Computed values

formula  symmetry  system  measured  theory  remark  result
Ti8W7  P42/mnm  (301) surface  -  r²SCAN  -  surface energy 2.65 J/m²
Pnma Sr3SiO(100) with a F-43m GaSb(110) overlayer  -  -  -  r2SCAN+rVV10  -  work of separation 1.38 J/m²; shortest distance across 2.32 Å; interface dipole 2.24 eV
I41/amd Mo2N(001) with a Fm-3m NbN(100) overlayer  -  -  -  r2SCAN+rVV10  -  work of separation 3.27 J/m²; shortest distance across 2.16 Å; contact potential -0.410 eV
P3121 Te(10-10) with an I-42m Cu2CdGeSe4(001) overlayer  -  -  -  r2SCAN+rVV10  -  work of separation 0.348 J/m²; shortest distance across 2.59 Å; interface dipole 0.400 eV
R3m InGaZnO4(11-20) with an I4/mmm ZrAl3(101) overlayer  -  -  -  r2SCAN+rVV10  -  shortest distance across 1.78 Å; interface dipole 0.665 eV
a-Hf0.6B0.4O1.8 deposited on 4H-SiC  -  -  -  r²SCAN  a learned potential made the glass  insulator density 6.43 g/cm³; insulator's optical permittivity 3.33
MoS2/MoxW1−xSe2 (x = 0.5) van der Waals heterostructure  -  -  -  HSE06 with r2SCAN's spin-orbit shift  -  calculated lower sheet's gap 1.76 eV; calculated upper sheet's gap 2.07 eV
Fm-3m Ar(111)/P42/mnm MgF2(100), lattice match 2  -  -  -  r2SCAN+rVV10 with HSE06 band edges  -  valence offset (film less substrate) 0.596 eV; conduction offset (film less substrate) 1.38 eV
Tl(0001) on B2O3(01−11) (trigonal boria structure)  -  -  -  r2SCAN+rVV10  -  spacing 2.89 Å
InOBr on BiITe  -  -  -  r2SCAN+rVV10 with HSE06 band edges  -  electron barrier from the lower sheet into the upper 0.347 eV
P63/mmc MoSe2(0001) on Pn-3m Cu2O(111)  -  -  -  r2SCAN+rVV10 with HSE06 band edges  -  valence offset (film less substrate) -0.0946 eV; conduction offset (film less substrate) -0.645 eV
Cu(001) in contact with YF3(010)  -  -  -  r2SCAN+rVV10  this method failed a lab check: a work of adhesion's change between two substrates  work of separation 0.440 J/m²; work of adhesion (at most twice the metal's surface energy) 0.441 J/m²; contact angle 141 degrees
Pbam PbZrO3(001) on C2/m Ga2O3(100)  -  -  -  r2SCAN+rVV10 with HSE06 band edges  -  valence offset (film less substrate) 1.26 eV; conduction offset (film less substrate) 0.628 eV
Ti8ON3  C2/m  -  -  r²SCAN  -  volume 12.3 Å³ per atom
RbFe2Te3  Cmcm  -  -  r²SCAN  -  bulk modulus 15 GPa
Im-3m Ta(110) on R-3c FeBO3(10-11)  -  -  -  r2SCAN+rVV10  -  shortest distance across 2.10 Å; interface dipole -0.328 eV
hexagonal Ca2Cu3Ga6 intermetallic  #189  -  -  r²SCAN  -  density 5.75 g/cm³; energy above competing phases 36 meV/atom; cohesive energy 3.34 eV/atom; states at Fermi level 0.31 per eV per atom
Fd-3m C(111)/P63/mmc BaAgP(11-20), lattice match 3  -  -  -  r2SCAN+rVV10 with HSE06 band edges  -  valence offset (film less substrate) -0.747 eV; conduction offset (film less substrate) 3.82 eV
tsumoite (BiTe)  -  -  volume = 33.89 Å³/atom (diffraction)  DFT-LDA  -  volume 32.8 Å³ per atom
β-Al1.25In0.25Ga0.5O3/β-Al1.25Ga0.75O3 on β-Al1.25Ga0.75O3(−201)  -  -  -  a dielectric-dependent hybrid+SOC  -  electron barrier from the first layer into the second 0.324 eV; calculated first layer's gap 6.08 eV; calculated second layer's gap 6.70 eV
BN on HfNCl  -  -  -  HSE06 with r2SCAN's spin-orbit shift  -  calculated lower sheet's gap 3.37 eV; calculated upper sheet's gap 5.65 eV
CuAu(101) on Al2SiO5(101) (andalusite structure)  -  -  -  r2SCAN+rVV10  -  spacing 1.74 Å
I4/mmm NbPd3(001)/P42/nmc Zn3P2(001) interface  -  -  -  r2SCAN+rVV10 with HSE06 band edges  this method failed a lab check: a barrier's change between two metals on one substrate  electron barrier 1.03 eV; hole barrier 0.136 eV
Fd-3m Si(111) with a Fm-3m CaF2(111) overlayer, lattice match 3  -  -  -  r2SCAN+rVV10  -  shortest distance across 1.75 Å